Simulation summary

| formula | space group | system | theory | remark | result | expt. |
|---|---|---|---|---|---|---|
| triclinic C18H10Cl2O2S2 | P-1, triclinic | at 3 GPa | MACE-MPA-0+D3(BJ) (machine-learned potential) | - | cell volume per atom 10.2 Å³ per atom | C18H10Cl2O2S2 (P-1) at ambient pressure: volume 11.20 Å³/atom (130 K, diffraction) |
| WTa5Al2 | P-4m2 | - | MACE-MPA-0 (machine-learned potential) | - | cell volume per atom 17.0 Å³ per atom | - |
| trigonal Se | P3121 | +4.5% uniaxial strain along [11-20] | vdW-DF2 | - | electron effective mass m* 0.22 m_e | - |
| orthorhombic CoCu4Sn7 | Cmm2, orthorhombic | - | PBEsol | - | D(E) averaged from about 0.4 eV below to about 0.4 eV above EF 0.505 states/eV per atom | - |
| rhombohedral Co3Ni3W2 | R32, rhombohedral | under biaxial strain of +1.5% in the (0001) plane | r²SCAN | - | a-axis lattice constant 6.801 Å; c 7.083 Å; theoretical density 12.65 g/cc; mean distance to the closest neighbouring atom 2.368 Å; shortest Co nearest-neighbour distance 2.315 Å; maximum distance from Co to its first-shell neighbors 2.556 Å | - |
| RhCo6Pt | P-6m2 | - | MACE-MPA-0 (machine-learned potential) | without LO-TO splitting | highest phonon wavenumber at q = 0 (without LO–TO splitting) 239 cm-1 | - |
| monoclinic C4H5N2O3P | P2_1/c, monoclinic | at 3 GPa | r2SCAN+D3(BJ) | - | a-axis lattice constant 7.394 Å; b-axis length 10.76 Å; c 6.638 Å; theoretical density 2.014 g/cc; mean distance to the closest neighbouring atom 1.188 Å; shortest N nearest-neighbour distance 1.094 Å | - |
| orthorhombic C2V5Zn | Immm, orthorhombic | - | PBEsol | without LO-TO splitting | highest phonon wavenumber at q = 0 (without LO–TO splitting) 667 cm-1 | - |
| cubic Cr3Fe | Pm-3n, cubic | - | LDA | doubtful; without LO-TO splitting | highest phonon wavenumber at q = 0 (without LO–TO splitting) 313 cm-1 | - |
| Al5SeS4 | Immm | - | LDA | - | D(E) averaged from about 0.2 eV below to about 0.2 eV above EF 0.423 states/eV per atom | - |
| monoclinic Ca4O5S3Sn2 | Pm, monoclinic | - | r²SCAN | - | cell volume per atom 17.5 Å³ per atom | - |
| MnAl2GeO6 | R3 | - | PBEsol | without LO-TO splitting | highest phonon wavenumber at q = 0 (without LO–TO splitting) 704 cm-1 | - |